monoclinic Ge1 Pt2 Si1 (#4), on the lattice of Ni2GeSi by DFT-LDA → average nearest-neighbor distance 2.332 Å, mean bond length between the Pt site and its 13 nearest neighbours 2.617 Å
BaTiIr6Si4 (P6/mmm) by DFT (PBEsol) (remark: doubtful) → DOS within ~0.4 eV of EF 0.603 states/eV per atom
tetragonal Ge1 O8 Si1 Ti1 Zr1 (#119), at 10 GPa by DFT (PBEsol) → direction-averaged hole mass mh (harmonic mean) 6.357 m₀
orthorhombic V1 W3 (#65), +0.8% biaxial strain in the (010) plane by PET-OMAD-S (machine-learned potential) → volume per atom 15.2 Å³/atom
orthorhombic Mo1 Nb2 Re1 S8 (#25), -0.8% uniaxial strain along [100] by PBE+D3(BJ) → cell parameter a 3.178 Å, b 11.94 Å, c-axis length 5.563 Å, calculated density 5.697 g cm⁻³, average nearest-neighbor distance 2.407 Å, minimum distance from Nb to its nearest neighbors 2.433 Å
Sc3AlSi (Pm-3m) by PET-OMat-S (machine-learned potential) (remark: without LO-TO splitting) → highest-frequency Γ mode without LO–TO splitting 462 1/cm
Zn3SeTe2 (I-4m2), +2.4% uniaxial strain along [001], other dimensions held by mBJ → calculated minimum direct band gap 2.242 eV
Heusler FeCo2Si by DFT (PBEsol) → cell parameter a 5.566 Å, calculated density 7.774 g cm⁻³, average nearest-neighbor distance 2.410 Å, minimum distance from Si to its nearest neighbors 2.410 Å, largest Si–ligand distance in the first coordination shell 2.410 Å [experiment: a = 5.647 Å (L2_1 full-Heusler)]